At the mBJ level, Mg substituting for Zn in ZnO2 (Pa-3) (25% Mg) shows a calculated widest gap near the Fermi level of 5.054 eV and a calculated gap between filled and empty levels of 5.054 eV. As measured, ZnO2 (Pa-3) has a band gap of 4.6 eV (nanostructure, optical absorption).
At the HSE06 hybrid DFT level, Ga2Al4N3P3 (Cm) shows a calculated widest gap near the Fermi level of 1.058 eV and a calculated gap between filled and empty levels of 1.058 eV.
At the r²SCAN+D4 level, a neutral Al vacancy defect in CuInAl4O8 (F-43m) (28-atom supercell, referenced to the pure elements) shows a defect formation energy of 7.74 eV.
According to vdW-DF-cx, ordered RbNaCdTe0.5Se1.5 (Pm) has an energy of mixing from RbNaCdTe2 and RbNaCdSe2 in the P2/m structure of 5.166 meV/atom.
At the HSE12s level, a (110)-cut slab of Ru4CuAl5 (slab thickness ca. 9 Å, Miller indices {310} in the underlying cubic lattice, Pt substitution at the outermost Ru positions) shows a density of states within about 0.2 eV of the Fermi level of 0.321 states/eV per atom.
According to WC, CsCl-type IrAl has a density of states within about 0.4 eV of the Fermi level of 0.366 states/eV per atom.
At the HSE06 hybrid DFT level, SrSi2-type BaSi2 shows a calculated widest gap near the Fermi level of 0.461 eV and a calculated gap between filled and empty levels of 0.461 eV. In experiments on BaSi2 (Pnma), the band gap is 1.3 eV.
At the r2SCAN meta-GGA level, a (100) slab of Ag5Ga4 (I4/mmm) (9.9 Å thick film) shows a mean distance to the nearest neighbour of 2.757 Å, a distance between the film's outermost nuclei of 8.343 Å and a shortest distance between two atoms of 2.735 Å.
According to r2SCAN meta-GGA, a Sb atom occupying a P lattice site in IrPTe (P2_1/c) (1 of 8 replaced) has a substitution energy of 0.98 eV.
According to BEEF-vdW, P substituting for N (next to 6 Hf) in Hf2Ti2VN5 (R-3m) (6.67% P) (remark: doubtful: the run may have ended in a false, metastable or unconverged electronic or spin state) has a net spin moment of the cell of 0.002 μB and a largest spin moment on one atom of 0.001 μB.
At the DFT (PBEsol) level, Ag3TeS3F (R3m) shows an onset of strong absorption (10 per μm) of 1.677 eV, a reflectance at 589 nm of 28.82 %, a refractive index at 589 nm of 2.973, an extinction coefficient at 589 nm of 0.961, a refractive index at 193 nm of 2.172 and an extinction coefficient at 193 nm of 1.071.
According to r2SCAN meta-GGA, a Ti atom occupying a Zr lattice site in Zr6C2N (P-31m) (1 of 18 replaced) has a lattice constant c of 5.366 Å, a mean distance from the doped site to its 3 nearest neighbours of 2.161 Å and a change in volume per atom of -1.196 %.
At the HISS level, a (10-10) slab of Sc3Ir2In3 (P-62m) (12.8 Å thick film) shows a calculated band gap of 0.00 eV.
According to PET-OMAD-S (machine-learned potential), a Sr atom occupying a Bi lattice site (6-fold site) in pilsenite (Bi4Te3) (1 of 16 replaced) has a substitution energy of -2.68 eV.
At the DFT-LDA level, a neutral In vacancy (site 2 of 2) in Zn3In2Ge3N8 (Cmm2) (32-atom cell, from the pure elements) (remark: doubtful: it includes the strain energy of another functional's geometry) shows a defect formation energy of 4.08 eV.
At the vdW-DF-C09 level, the (010) surface of W4Mo4Cr (Fmmm) (14.0 Å film) (remark: doubtful: it includes the strain energy of another functional's geometry) shows a surface energy of 3.89 J/m2.